MgPt5 in Cmmm; DFT (PBEsol) (remark: without LO-TO splitting); highest optical phonon frequency at Γ 297 cm^-1
lutetium oxysulfide in P-3m1, trigonal, on the lattice of Sc2O2S; DD-RSH-CAM; calculated band gap 5.11 eV; vs measured: Lu2O2S (P-3m1): optical gap 4.48 eV (at an unstated temperature, by diffuse reflectance, on a powder)
alpha-silicon nitride, +4.5% shear strain between [0001] and [11-20]; r²SCAN+D3(BJ)-ATM; calculated band gap 5.20 eV; vs measured: unstrained Si3N4 (P31c): optical gap 5.6 eV (powder, diffuse reflectance edge)
aluminium selenide in Imm2, orthorhombic; r2SCAN meta-GGA; softest optical mode frequency at q = 0 (negative if unstable) 59.67 cm^-1; lattice thermal conductivity at 300 K, averaged over x, y and z 10.90 W/m-K; mean phonon thermal conductivity κph at 300 K, excluding phonon-isotope scattering 11.54 W/m-K